ordered Zr₁.₇₅Ti₀.₂₅N (Imm2, #44) was studied in PBEsol+DMFT, where its maximum PM-phase persistent d-shell moment equals 0.060 μ_B, its highest instantaneous on-site magnetic moment of the d electrons equals 1.470 μ_B and its quasi-particle mass in units of the bare band mass equals 1.028. Within MACE-MPA-0 (machine-learned potential), O₆PbRuSc₂ (R3, #146) is found to have a bulk modulus B_0 of 125 GPa. GeMg₂N₄Pb (Pmn2₁, #31) (cell parameters taken from Mg₂SnGeN₄) was studied in DFT-PBEsol, where its calculated band gap equals 0.9 eV. Within rVV10, GaInMgO₄ (R3m, #160) (-3% equibiaxial strain in (0001), other strain components zero) is found to have a calculated band gap of 2.4 eV. In the lab, AuScSn (F-43m) at ambient pressure shows a volume of 22.04 Å³/atom (diffraction). MgAgAs-type AuScSn (under an applied pressure of 8 GPa) was studied in DFT (r2SCAN), where its volume per atom equals 21 A^3/atom. Within r2SCAN+SOC, BaSr4 (R-3m) is found to have a volume per atom of 57 A^3/atom. K₄Sb₂Zn (R3̄m, #166) (+2% equibiaxial strain in (101̄0), other strain components zero) was studied in vdW-DF-cx, where its energy relative to the unstrained structure equals 3.886 meV/atom and its avg. in-plane stress (+ = tension) equals 0.690 GPa. Within DFT (r2SCAN), Al₃Ni₂Sr (P6/mmm, #191) is found to have an enthalpy of formation of -0.4 eV per atom.